Simulation summary

formula & symmetry & case & theory & volume per atom [A^3/atom] & observed \\
\hline
monoclinic LaRh & P2$_{1}$/m & - & BLYP & 25.7 & - \\
rhombohedral InScAl$_{3}$N$_{5}$ & R3m & under uniaxial strain of +2.4% in the [0001] direction & HSE & 12.3 & - \\
fluorite calcium fluoride & - & - & HSE & 13.7 & volume = 13.59 Å³/atom (diffraction) \\
cubic TiTaMoRh & F$\bar{4}$3m & - & r²SCAN & 15.6 & - \\
orthorhombic VMoSi$_{2}$ & Pmm2 & - & PET-OMAD-S (machine-learned potential) & 13.6 & - \\
monoclinic PbZn$_{3}$Se$_{2}$Te$_{2}$ & Cm & - & DFT-LDA & 28.3 & - \\
MoWRh6 & P-6m2 & - & PET-OMAD-S (machine-learned potential) & 13.8 & - \\
tetragonal V$_{2}$Pt$_{3}$Zn & P4/mmm & under uniaxial strain of +1.5% in the [001] direction & GGA-PBEsol & 14.0 & - \\
tetragonal Ga$_{2}$AsP & P$\bar{4}$m2 & 4:4 superlattice & PET-OMat-S (machine-learned potential) & 22.3 & - \\
YNbO4 & P2/c & - & r²SCAN & 12.2 & YNbO4 (C2/c): volume = 12.36 Å³/atom (diffraction) \\
orthorhombic V$_{6}$Mo$_{3}$TiCr$_{2}$ & Immm & - & r2SCAN+rVV10 & 13.6 & - \\
Cu4S3O & I-42m & at 2.5 GPa & HSE & 15.6 & - \\
trigonal Zn$_{2}$STe & P3m1 & biaxially strained by +2.4% in the (11$\bar{2}$0) plane & r²SCAN & 24.7 & - \\
orthorhombic Sn$_{3}$CSi$_{2}$ & Imm2 & - & r²SCAN & 24.3 & - \\
tetragonal Ti$_{2}$InAl & I$\bar{4}$m2 & - & GGA-PBEsol & 17.4 & - \\
In2S & Cmcm & -1.5% biaxial strain in the (001) plane & PET-OMat-S (machine-learned potential) & 25.5 & - \\